Calculated properties

Measurements on Rb2TeBr6 (Fm-3m) find a = 10.713 Å (X-ray diffraction). RPBE gives vacancy-ordered double perovskite Rb2TeBr6 (Fm-3m) an a of 11.634 Å.
Measurements on Na2S (Fm-3m) find a = 6.53 Å (fluorite, X-ray diffraction). r²SCAN+D4 gives antifluorite sodium sulfide an a of 6.494 Å.